PET-OMat-S+D3(BJ) (machine-learned potential) gives BeMg2Zn2SeTe4 (Cm) a mean atomic volume of 27.5 Å³/atom. DFT-PBEsol predicts that Co2U (Fd-3m, #227) has a mean atomic volume of 13.2 Å³/atom. Measurements on Co2U (Fd-3m) find a volume of 14.16 Å³/atom (diffraction). PET-MAD-S 1.6 (machine-learned potential) gives In4N3P (Cm) a mean atomic volume of 17.7 Å³/atom. GAM gives SnPbMg2Se4 (Pmm2, #25) a mean atomic volume of 27.1 Å³/atom. DFT-PBEsol gives Ba4Mg4AlGa3 (I4mm) (+0.75% uniaxial strain along [110]) a mean atomic volume of 29.7 Å³/atom. DFT (LDA) predicts that SnGeS3 (P-31m, #162) has a mean atomic volume of 21.5 Å³/atom. In the lab, SnGeS3 (P21/c) shows a volume of 24.47 Å³/atom (diffraction). DFT-r2SCAN predicts that KBrF2 (R-3m, #166) has a mean atomic volume of 23.8 Å³/atom. DFT-PBEsol predicts that YbKO2 (R-3m, #166) has a mean atomic volume of 15.0 Å³/atom.